According to PET-OMat-S (machine-learned potential), Z phase (NbCrN) has a mean atomic volume of 11 Å^3/atom. Experimentally, NbCrN (P4/nmm) has a volume of 11.36 Å³/atom (diffraction).

At the PBEsol level, Zr3C2 (space group R-3m) shows a mean atomic volume of 15 Å^3/atom.

According to r2SCAN, CuAgCdGeSTe3 (space group P1) has a mean atomic volume of 28 Å^3/atom.

According to PET-OMat-S (machine-learned potential), BaMg2S3 (space group Immm) has a mean atomic volume of 24 Å^3/atom.

At the MACE-MPA-0 (machine-learned potential) level, tetragonal Fe1 Ge2 Mn1 Y1 (space group #119) shows a mean atomic volume of 17 Å^3/atom.

At the HSE06 level, monoclinic Al6 Au1 Hf2 Ni2 Pt3 Zr4 (space group #8) shows a mean atomic volume of 17 Å^3/atom.

According to r2SCAN, Pd4CuIn (space group C2/m) has a mean atomic volume of 15 Å^3/atom.

According to PBEsol, Y4Ag4SeS3Te4 (space group Cm) has a mean atomic volume of 25 Å^3/atom.

According to PBEsol, orthorhombic Pd1 Pt3 W2 (space group #25) has a mean atomic volume of 15 Å^3/atom.

At the PET-MAD-S 1.6 (machine-learned potential) level, Nb12Cu3Pb (space group Fm-3) shows a mean atomic volume of 17 Å^3/atom.

According to MACE-MPA-0 (machine-learned potential), tetragonal Sn1 Te3 (space group #123) has a mean atomic volume of 33 Å^3/atom.

According to r2SCAN, PtNi2Ga (space group I-4m2) has a mean atomic volume of 12 Å^3/atom.

According to PET-OMat-S (machine-learned potential), cubic Al3 N4 Sc1 (space group #215) has a mean atomic volume of 12 Å^3/atom.

At the PBEsol level, monoclinic Co3 Cu4 Ni1 (space group #6) shows a mean atomic volume of 11 Å^3/atom.

At the r2SCAN level, rhombohedral Cd2 Hg3 S2 Te3 (space group #160) shows a mean atomic volume of 31 Å^3/atom.

According to PET-MAD-S 1.6 (machine-learned potential), monoclinic Bi1 K2 S2 Sb1 Se2 (space group #8) has a mean atomic volume of 30 Å^3/atom.

According to PBEsol, hexagonal Cs1 Mo3 S3 (space group #176) has a mean atomic volume of 23 Å^3/atom.

According to PBEsol, Sc2Co3Ge (space group P63/mmc) has a mean atomic volume of 13 Å^3/atom.

At the PBEsol level, Sr5N2Se2 (space group C2/m) shows a mean atomic volume of 26 Å^3/atom.

According to r2SCAN+D4, cubic Ga1 O1 Sr3 (space group #221) has a mean atomic volume of 27 Å^3/atom.

According to PET-OMAD-S (machine-learned potential), orthorhombic Cu2 Se1 Sn1 Te2 (space group #36) has a mean atomic volume of 26 Å^3/atom.

At the PET-OMat-S (machine-learned potential) level, tetragonal Co2 Cu1 Hf3 (space group #123) shows a mean atomic volume of 16 Å^3/atom.

According to PET-MAD-S 1.6 (machine-learned potential), rhombohedral La1 S2 Y1 (space group #166) has a mean atomic volume of 23 Å^3/atom.

According to r2SCAN, monoclinic Al1 Ga1 Pt4 Sc6 (space group #12) has a mean atomic volume of 19 Å^3/atom.

According to PBEsol, trigonal Cs2 Fe1 H6 Na1 (space group #164) has a mean atomic volume of 18 Å^3/atom.

According to PBEsol, hexagonal Ba1 Cd1 O1 Po1 (space group #186) has a mean atomic volume of 29 Å^3/atom.

According to r2SCAN+D4, monoclinic Cd1 S2 Zn1 (space group #8) has a mean atomic volume of 22 Å^3/atom.

At the r2SCAN level, cubic Al2 N1 Y6 (space group #225) shows a mean atomic volume of 25 Å^3/atom.

At the PBEsol level, tetragonal Au1 Se4 Y5 (space group #87) shows a mean atomic volume of 23 Å^3/atom.

According to PET-OMat-S (machine-learned potential), Ni4Co8PdPt3 (space group P3m1) has a mean atomic volume of 12 Å^3/atom.

At the MACE-MPA-0 (machine-learned potential) level, Ta3Nb3Co4Cu2 (space group I4/mmm) shows a mean atomic volume of 14 Å^3/atom.

At the Stillinger-Weber (force field) level, tetragonal S2 Se1 Te2 Zn5 (space group #119) shows a mean atomic volume of 24 Å^3/atom.